{"compound": "Lu3N5O2Ta2", "space_group": "I4/mmm", "method": "r²SCAN", "volume [Å³ per atom]": 13.0}
{"compound": "H6RhY", "space_group": "R-3m", "method": "PET-OMat-S (machine-learned potential)", "volume [Å³ per atom]": 8.3}
{"compound": "AgAl2LiSe4", "space_group": "I-4", "method": "MACE-MPA-0 (machine-learned potential)", "volume [Å³ per atom]": 24.6}
{"compound": "Al8As4N3Sb", "space_group": "P3m1", "method": "r²SCAN", "volume [Å³ per atom]": 18.4}
{"compound": "fluorite-type SiO2", "space_group": "Fm-3m", "method": "rigid-ion Morse (force field)", "volume [Å³ per atom]": 8.2, "measured": "SiO2 (P3221): volume 12.56 Å³/atom (diffraction)"}
{"compound": "CaScIn6", "space_group": "P4/mmm", "method": "r²SCAN", "volume [Å³ per atom]": 24.1}
{"compound": "Ni", "space_group": "Pm-3n", "method": "r²SCAN", "volume [Å³ per atom]": 10.7, "measured": "Ni (Fm-3m): volume 10.94 Å³/atom (293 K, diffraction)"}
{"compound": "Au4HfZn", "space_group": "F-43m", "method": "vdW-DF-C09", "volume [Å³ per atom]": 18.3}
{"compound": "Rb2MnF6", "space_group": "P63mc", "system": "no spin", "method": "r²SCAN", "volume [Å³ per atom]": 15.8, "measured": "Rb2MnF6 (P63mc): volume 15.67 Å³/atom (diffraction)"}
{"compound": "C16H11ClO", "space_group": "P1", "system": "+0.75% axial strain in the [010] direction", "method": "PET-OMat-S+D3(BJ) (machine-learned potential)", "volume [Å³ per atom]": 10.0, "measured": "unstrained C16H11ClO (P1): volume 10.22 Å³/atom (100 K, diffraction)"}
{"compound": "AuPd5Sb", "space_group": "P4/mmm", "method": "PBEsol", "volume [Å³ per atom]": 16.6}
{"compound": "C2TaTi2", "space_group": "P63/mmc", "method": "MACE-MPA-0 (machine-learned potential)", "volume [Å³ per atom]": 12.8}
{"compound": "CrRh4", "space_group": "I4/m", "system": "-3% (001) biaxial strain", "method": "MACE-MPA-0 (machine-learned potential)", "volume [Å³ per atom]": 13.4}
{"compound": "Bi4Se3", "space_group": "C2/m", "method": "PET-OMat-S (machine-learned potential)", "volume [Å³ per atom]": 33.2, "measured": "Bi4Se3 (R-3m): volume 30.08 Å³/atom (diffraction)"}
{"compound": "Sb4Sc5Se", "space_group": "I4/m", "method": "r²SCAN", "volume [Å³ per atom]": 24.5}
{"compound": "Mg2SbAs3", "space_group": "Cmc21", "system": "at 2 GPa", "method": "r²SCAN", "volume [Å³ per atom]": 26.6}